Simulation summary

HSE predicts that orthorhombic Ba2FeVO6 [Pmm2] (-4.5% isotropic strain within the (100) plane) has a theoretical E_g of 0.0 eV.

GGA-PBE predicts that cubic perovskite CsCdF3 [Pm-3m] has a theoretical E_g of 3.2 eV.

PET-OMat-S (machine-learned potential) gives cubic Fe4C [Pm-3m] a longitudinal acoustic velocity (polycrystalline average) of 5.989 km s⁻¹, an aggregate shear-wave velocity V_S of 2.535 km s⁻¹ and a θ_D^el of 387.9 K.

GGA-PBE predicts that wurtzite InSb [P6_3mc] (+3.6% isotropic strain within the (11-20) plane) (remark: without LO-TO splitting) has a highest-frequency Γ mode without LO–TO splitting of 160 1/cm. In the lab, unstrained InSb (F-43m) shows a highest zone-centre phonon of 179.5 cm⁻¹ (300 K, THz-TDS and far-FTIR reflectivity).

GGA-PBEsol gives a two-dimensional structure of VFeBr6 (isotropic in-plane strain of +1.6%) (remark: not the ground state) a work function of 5.8 eV.

RPBE predicts that tetragonal PbZrO3 [P4mm] (-1.5% isotropic strain within the (001) plane) has a theoretical minimum vertical band gap of 2.898 eV.

PW91 predicts that PdNi4 [R-3m] (spins ferromagnetic) has a density of states within about 0.2 eV of the Fermi energy of 1.593 states/eV per atom, a spin polarisation in the vicinity of the Fermi level of -76.47 % and a maximum local spin moment of 0.706 Bohr magnetons.

GGA-PBE predicts that trigonal GaAlN2 [P3m1] (P = 0.5 GPa) has a theoretical E_g of 2.7 eV.

DFT-LDA predicts that trigonal GaAlAs2 [P3m1] has an electron effective mass of 0.08 m0.

r²SCAN gives tetragonal BaIn2 [P4/nmm] (remark: doubtful) an isotropic shear modulus μ (Hill approximation) of 18.22 GPa, an E_Hill of 45.63 GPa, a single-crystal elastic constant C11 of 53.66 GPa, a single-crystal elastic constant C12 of 24.66 GPa, a single-crystal elastic constant C13 of 17.14 GPa and a single-crystal elastic constant C33 of 52.05 GPa.

GGA-PBEsol gives monoclinic Y4Ga3BN8 [Pm] (cell parameters taken from In4Ga3BN8) an electron effective mass of 0.31 m0.

r2SCAN+D3(BJ) gives trigonal Al2PAs [P3m1] (+3.6% isotropic strain within the (0001) plane) a V/N of 23 A^3/atom.

PET-OMAD-S (machine-learned potential) predicts that hexagonal SiSn [P-6m2] has a single-crystal elastic constant C44 of 26.14 GPa, a Poisson's ratio from the Hill-averaged bulk and shear moduli of 0.279, an empirical Vickers hardness estimate of 4.478 GPa, a longitudinal acoustic velocity (polycrystalline average) of 4.612 km s⁻¹, an aggregate shear-wave velocity V_S of 2.555 km s⁻¹ and a θ_D^el of 283.1 K.

GGA-PBE gives trigonal Cu2AlGaO4 [P-3m1] (-1% isotropic strain within the (0001) plane) an elastic strain energy of 2.607 meV/atom.

GGA-PBEsol predicts that triclinic Zn4SnGeSi2N8 [P1] has a cell parameter a of 5.178 Å, a lattice parameter b of 5.427 Å, a length of lattice vector c of 6.419 Å, a density ρ of 5.718 g/cm³ and an average nearest-neighbor distance of 1.854 Å.

PBE+D3 gives tetragonal ZnIn2S4 [I-4] a directional harmonic mean hole mass ⟨1/m_h*⟩⁻¹ of 0.396 m0, an isotropic shear modulus μ (Hill approximation) of 21.20 GPa, an E_Hill of 54.21 GPa, a single-crystal elastic constant C11 of 56.20 GPa and a single-crystal elastic constant C12 of 36.48 GPa.